formula	space group	system	measured	method	remark	result
hexagonal SnNi3	-	+1.2% [1-100] uniaxial strain	-	HSE06 hybrid DFT	-	lowest zone-center optical phonon frequency (negative if imaginary) 98.76 cm⁻¹
ordered In0.125Ga0.875Se0.75S0.25	P3m1, no. 156	-1% [11-20] uniaxial strain	-	DFT-LDA	-	calculated band-gap energy 0.79 eV
Hf4PtS6Se4	P3m1	-	-	r2SCAN+D3(BJ)	-	cell volume per atom 22.8 Å³ per atom
Al2InP3	I-4m2, no. 119	+3% [001] uniaxial strain, lateral dimensions fixed	-	DFT (PBEsol)	-	calculated band-gap energy 1.42 eV
Al4Ga2N5As	Cm, no. 8	-	-	DFT-LDA	-	density of states N(E) averaged over approximately E_F ± 0.4 eV 0.040 states/eV per atom
Cs3AuSeS	R3c	-	-	r2SCAN+D3(BJ)	-	static ε_r 6.5
TiSnF6	Fm-3m, no. 225	using the SnHfF6 cell parameters	-	HSE06 hybrid DFT	-	calculated band-gap energy 4.91 eV
Cu3Al3SeS5	P31m	-	-	PET-OMat-S (machine-learned potential)	-	lowest zone-center optical phonon frequency (negative if imaginary) 58.14 cm⁻¹
BaSe3	P-421m, no. 113	0.5 GPa	BaSe3 (P-421m) at ambient pressure: volume = 28.15 Å³/atom (diffraction)	r2SCAN meta-GGA	-	cell volume per atom 28.5 Å³ per atom
Nb4Si3GeS4	I-42m	-	-	r2SCAN+rVV10	-	density of states N(E) averaged over approximately E_F ± 0.4 eV 0.431 states/eV per atom
In3AsSb2	P63mc, no. 186	-	-	r2SCAN+SOC	doubtful: it includes the strain energy of another functional's geometry	enthalpy of formation -0.26 eV atom⁻¹
ZnCd2PbSe4	Pm, no. 6	+1.2% biaxial strain parallel to (001)	-	HSE06 hybrid DFT	-	lowest zone-center optical phonon frequency (negative if imaginary) 23.05 cm⁻¹